We ran HSE06+D3(BJ) on the scandium tantalum oxide ScTaO4 (space group No. 10) and found that its calculated lowest direct band-gap energy E_dir is 5.056 eV and its median of the optical transition energies is 9.690 eV.

We ran HISS+SOC on ordered AlP0.4As0.6(100) surface (space group No. 5) (4.4 Å film) and found that its calculated lowest direct band-gap energy E_dir is 0.879 eV.

When a 2D slab of platinum sulfide PtS2 (space group No. 61) (4 layers) is calculated with sX-LDA, the calculated lowest direct band-gap energy E_dir is 2.267 eV.

We ran HSE06 on ordered PbSnSe0.5Te1.5(10-10) surface (space group No. 166) (3.8 Å film) (remark: doubtful: the gap is so narrow that the bands may be crossed or inverted) and found that its calculated lowest direct band-gap energy E_dir is 0.364 eV.

We ran HSE06 on the (100) surface of Cu2GeSe2Te (space group Imm2) (4.0 Å film) and found that its calculated lowest direct band-gap energy E_dir is 1.337 eV.

When the (100) surface plane of indium gallium aluminum nitride In3GaAl2N6 (space group No. 5) (9.9 Å film) is calculated with HSEsol, the calculated lowest direct band-gap energy E_dir is 2.058 eV.

When ordered In0.2Al0.8As0.6Sb0.4(010) surface (space group No. 44) (4.2 Å film) is calculated with HSE12s, the calculated lowest direct band-gap energy E_dir is 1.992 eV.

We ran SG4 on the (0001) surface plane of lanthanum yttrium oxide LaYO3 (space group No. 148) (10.2 Å film) and found that its calculated lowest direct band-gap energy E_dir is 2.171 eV.

We ran r2SCAN on the (101) surface plane of beryllium copper iodide BeCu2I4 (space group No. 121) (10.5 Å film) and found that its calculated lowest direct band-gap energy E_dir is 3.107 eV.

When a 2D slab of hafnium zirconium sulfide HfZr2S6 (space group No. 162) (1 layer) is calculated with HSEsol, the calculated lowest direct band-gap energy E_dir is 2.493 eV.

We ran LDA on the (11-20) surface of Cd3Hg2STe4 (space group R3m) (6.8 Å film) and found that its calculated lowest direct band-gap energy E_dir is 1.205 eV.

When the (111) surface plane of thallium platinum chloride Tl2PtCl6 (space group No. 225) (16.8 Å film) is calculated with HSE12s, the calculated lowest direct band-gap energy E_dir is 3.210 eV.

When AuAgCs2Cl2Br4(100) surface (space group No. 139) (15.1 Å film) is calculated with HSE06, the calculated lowest direct band-gap energy E_dir is 1.928 eV.

We ran HSE06+D3 on a 2D slab of Bi2SSeI2 (space group No. 6) (2 layers) and found that its calculated lowest direct band-gap energy E_dir is 2.516 eV and its directionally averaged hole effective mass (harmonic mean) is 1.014 m₀.

When the strontium copper selenide SrCu2Se2 (space group No. 164) is calculated with HISS, the calculated lowest direct band-gap energy E_dir is 2.178 eV.

We ran HSE12s on the (11-20) surface plane of barium zirconium phosphide BaZrP2 (space group No. 166) (3.9 Å film) and found that its calculated lowest direct band-gap energy E_dir is 1.699 eV.

We ran HSE06 on Si4CGe3(100) surface (space group No. 121) (10.5 Å film) and found that its calculated lowest direct band-gap energy E_dir is 0.550 eV.

We ran r2SCAN on Hg3Zn2Te5 (space group I-4m2) and found that its calculated lowest direct band-gap energy E_dir is 0.243 eV.

We ran GW (G₀W₀@r2SCAN) on a 2D slab of TeAsI (space group No. 11) (1 layer) and found that its calculated lowest direct band-gap energy E_dir is 2.114 eV.

Experiment gives BiNbO4 (P-1) an optical gap of 3.36 eV (at an unstated temperature, by diffuse reflectance, on a polycrystal). We ran HSE06 on the (110) surface of BiNbO4 (space group Cmc21) (3.8 Å film) and found that its calculated lowest direct band-gap energy E_dir is 4.401 eV.

When the (11-20) surface of Mg2Cd3SSe4 (space group R3m) (6.3 Å film) is calculated with HISS, the calculated lowest direct band-gap energy E_dir is 3.193 eV.

When the (11-20) surface plane of lead cadmium tin selenide Pb2CdSnSe4 (space group No. 160) (8.4 Å film) is calculated with HSE12, the calculated lowest direct band-gap energy E_dir is 1.876 eV.

When the gallium vanadium oxide GaVO4 (space group No. 63) is calculated with PBEsol, the calculated lowest direct band-gap energy E_dir is 3.232 eV.

We ran evGW0@r2SCAN on a 2D slab of AlAsSiS (space group No. 156) (2 layers) and found that its calculated lowest direct band-gap energy E_dir is 3.137 eV.